Simulation summary

- Sr2HfTiO6 (P4mm): GGA-PBE formation energy from the elements -3.3 eV atom⁻¹
- trigonal Mg<sub>2</sub>ZnSTe<sub>2</sub> (#156): GGA-PBE formation energy from the elements -0.8 eV atom⁻¹
- tetragonal TaWCo<sub>6</sub> (#123): SevenNet-0 (machine-learned potential) formation energy from the elements -0.1 eV atom⁻¹
- orthorhombic In<sub>3</sub>AlAsSb<sub>3</sub> (#25): GGA-PBE average volume per atom 33 Å³ per atom
- hexagonal perovskite caesium magnesium chloride, +0.5% biaxial strain in the (0001) plane: GGA-PBE (remark: without LO-TO splitting) highest optical phonon frequency at Γ 361 cm⁻¹
- trigonal MgGeNSb (#156): MACE-MPA-0 (machine-learned potential) lowest zone-center optical phonon frequency (negative if imaginary) 124.6 cm⁻¹
- triclinic LuTaO<sub>4</sub> (lutetium orthotantalate) (#1): GGA-PBE average volume per atom 13 Å³ per atom; vs experimental value: LuTaO4 (P2/c): volume 11.92 Å³/atom (diffraction)
- tetragonal Ti<sub>2</sub>GaAl (#123), +2.25% biaxial strain in the (001) plane: GGA-PBE (remark: without LO-TO splitting) highest optical phonon frequency at Γ 295 cm⁻¹
- trigonal Cd<sub>6</sub>S<sub>3</sub>SeTe<sub>2</sub> (#156): PBE+D3(BJ) (remark: doubtful: it includes the strain energy of another functional's geometry) formation energy from the elements -0.6 eV atom⁻¹
- tetragonal BaMgSn<sub>2</sub>O<sub>6</sub> (#123): r²SCAN formation energy from the elements -2.1 eV atom⁻¹
- trigonal AlBiO<sub>4</sub> (#154): mBJ computed smallest valence-to-conduction band gap at the same k-point 2.758 eV
- monoclinic Y<sub>2</sub>TaNbO<sub>8</sub> (#5): SevenNet-l3i5 (machine-learned potential) isotropic shear modulus μ (Hill approximation) 59.54 GPa, Young's modulus (Voigt–Reuss–Hill average) 156.2 GPa, Poisson's ratio ν<sub>H</sub> in the Hill approximation 0.312, speed of sound (longitudinal, polycrystalline) 5.875 km/s, transverse wave speed c<sub>T</sub> in a polycrystalline solid 3.072 km/s, Debye temperature from elastic constants 438.4 K
- monoclinic KSbSe<sub>2</sub> (#13), -1.5% biaxial strain in the (100) plane: HSE06@PBE computed E<sub>gap</sub> 1.7 eV
- La2Y2Lu2O9 (P3m1): HSEsol computed E<sub>gap</sub> 5.1 eV
- PbCl2-type tin dichloride: HSE06@PBE computed smallest valence-to-conduction band gap at the same k-point 4.248 eV; vs experimental value: band gap 3.9 eV (300 K, diffuse reflectance)
- rhombohedral MgZnO<sub>2</sub> (#160), at 8 GPa: GGA-PBEsol computed smallest valence-to-conduction band gap at the same k-point 1.505 eV; vs experimental value: MgZnO2 (alloy, P63mc): band gap 4.5 eV (film)
- trigonal InBNP (#156): MACE-MPA-0 (machine-learned potential) average volume per atom 14 Å³ per atom
- trigonal Ti<sub>4</sub>S<sub>2</sub>Se<sub>3</sub>Te<sub>3</sub> (#156): r2SCAN+rVV10 density of states N(E) averaged over approximately E<sub>F</sub> ± 0.4 eV 0.503 states/eV per atom
- monoclinic ZrGePbO<sub>6</sub> (#3): GGA-PBEsol (remark: doubtful) harmonic average of the effective mass of holes over crystal directions 6.078 m₀
- antifluorite Ag2Te (Fm-3m): DFT-LDA (remark: doubtful) density of states N(E) averaged over approximately E<sub>F</sub> ± 0.2 eV 0.064 states/eV per atom
- monoclinic MgAg<sub>2</sub> (#12): GGA-PBE shortest Ag–X distance (X any atom) 2.877 angstrom
- tetragonal PrBi<sub>2</sub>O<sub>4</sub>I (#123): SevenNet-l3i5 (machine-learned potential) average volume per atom 20 Å³ per atom; vs experimental value: volume 18.94 Å³/atom (diffraction)
- monoclinic Cd<sub>4</sub>Mn<sub>2</sub>Se<sub>3</sub>Te<sub>3</sub> (#6), -1.2% biaxial strain in the (001) plane: PET-OMat-S+D3(BJ) (machine-learned potential) E<sub>strain</sub> 1.914 meV per atom, mean biaxial stress (tension positive) -0.856 GPa
- rhombohedral BaAl<sub>2</sub>HfO<sub>6</sub> (#155): MS2 (remark: doubtful: it includes the strain energy of another functional's geometry) formation energy from the elements -3.0 eV atom⁻¹
- monoclinic GaAl<sub>3</sub>AsSb<sub>3</sub> (#8), -2% biaxial strain in the (100) plane: DFT-LDA average volume per atom 26 Å³ per atom
- Y5Si3C (P63/mcm), +2.4% uniaxial strain along [1-100]: GGA-PBE unit-cell parameter a 8.601 angstrom, c-axis lattice parameter 6.381 angstrom, density ρ 4.464 g/cc, mean nearest-neighbour (NN) spacing 2.768 angstrom, shortest Si–neighbor distance in the first coordination shell 2.983 angstrom, maximum distance from Si to its first-shell neighbors 3.187 angstrom
- cubic Cd<sub>3</sub>In (#221): GGA-PBE elastic modulus C<sub>44</sub> 1.81 GPa, Poisson's ratio ν<sub>H</sub> in the Hill approximation 0.444, speed of sound (longitudinal, polycrystalline) 2.351 km/s, transverse wave speed c<sub>T</sub> in a polycrystalline solid 0.745 km/s, Debye temperature from elastic constants 87.64 K
- tetragonal Ba<sub>2</sub>NbSnO<sub>6</sub> (#123): MACE-MPA-0 (machine-learned potential) (remark: without LO-TO splitting) highest optical phonon frequency at Γ 497 cm⁻¹
- cubic zirconium(IV) oxide, at 12 GPa: r²SCAN computed E<sub>gap</sub> 4.0 eV; vs experimental value: ZrO2 (cubic fluorite, Fm-3m) at ambient pressure: band gap 5.8 eV (indirect)
- tetragonal WCrO<sub>6</sub> (#123), -1% biaxial strain in the (001) plane: r²SCAN (remark: doubtful) largest local magnetic moment (spin contribution) 0.486 μB, E<sub>strain</sub> 5.500 meV per atom
- Na4LiBr5 (I4/mmm), +1% uniaxial strain along [001]: PW91 computed E<sub>gap</sub> 4.1 eV
- trigonal Au<sub>2</sub>CuSn<sub>3</sub> (#164), +1% uniaxial strain along [1-100]: GGA-PBEsol unit-cell parameter a 4.293 angstrom, c-axis lattice parameter 16.01 angstrom, density ρ 10.66 g/cc, mean nearest-neighbour (NN) spacing 2.701 angstrom, shortest Sn–neighbor distance in the first coordination shell 2.740 angstrom, maximum distance from Sn to its first-shell neighbors 2.849 angstrom